Benchmark for NH4Zn(NH3)PO4 (P21/c)

Volume. Calculations give 8.56 Å³/atom with r²SCAN+rVV10. Measurements give 8.98 Å³/atom (273 K, diffraction).